Computed values

With PBE+SOC, we obtain for LiBr (P63/mmc) (-1% biaxial strain in the (10-10) plane) a computed electronic band gap of 4.86 eV. In the lab, unstrained LiBr (Fm-3m) shows an optical gap of 7.2 eV (lowest absorption peak).

Calculations on K3TaO8 (#121) with DFT-LDA yield a computed Eg^dir of 3.320 eV.

With vdW-DF-cx, we obtain for CdZnSnO4 (#51) (+1.6% biaxial strain in the (001) plane) an average volume per atom of 13.3 Å^3/atom.

With rev-vdW-DF2, we obtain for Ta5P6 (#193) (+2.25% biaxial strain in the (10-10) plane) a computed electronic band gap of 0.00 eV.